First-principles data

monoclinic RbBa2P5O15 in Pc, structure relaxed at the r²SCAN level | r2SCAN0 | calculated bandgap 8.23 eV
2MC-Sb5O7I | PBE | calculated bandgap 2.63 eV; vs measured: optical gap 3.3 eV (2MC, single crystal, 298 K, optical absorption edge)
monoclinic K2AgIn3Se6 in C2/c, r2SCAN+rVV10 optimized structure | r2SCANh | calculated bandgap 2.17 eV
Bi3O4Cl in C2/c | HSE06 | calculated bandgap 3.72 eV; vs measured: optical gap 2.79 eV (powder, indirect)
monoclinic TiCl4 in P2_1/c | HSE06 (remark: it relaxed far from the starting structure) | calculated bandgap 4.98 eV
olivine-type Tm2ZnS4 | SCAN (remark: 4f levels left out) | calculated bandgap 2.72 eV; vs measured: band gap 3.6 eV (olivine type)
gamma-Si3N4 in Fd-3m | HSE06 | calculated bandgap 4.79 eV; vs measured: band gap 4.8 eV (cubic spinel, powder, soft X-ray absorption and emission spectroscopy)
monoclinic GdCd4O(BO3)3 in Cm, structure relaxed at the r²SCAN level | HSE06 | calculated bandgap 3.71 eV
monoclinic Cs3Nb2AsSe11 in Cc, r2SCAN+rVV10 optimized structure | HSE06 with spin-orbit coupling | calculated bandgap 1.92 eV
orthorhombic KY(TeO3)2 in Pnma | PBEsol | calculated bandgap 2.92 eV
monoclinic InSb2S4Cl in C2/m, r2SCAN+rVV10 optimized structure | G0W0@r2SCAN | calculated bandgap 2.36 eV; vs measured: band gap 1.8 eV (UV-vis diffuse reflectance)
rhombohedral AgBiP2Se6 in R-3 | r2SCANh | calculated bandgap 2.30 eV; vs measured: band gap 1.6 eV (an indirect gap, at 20 K, by optical transmission, on a thin flake)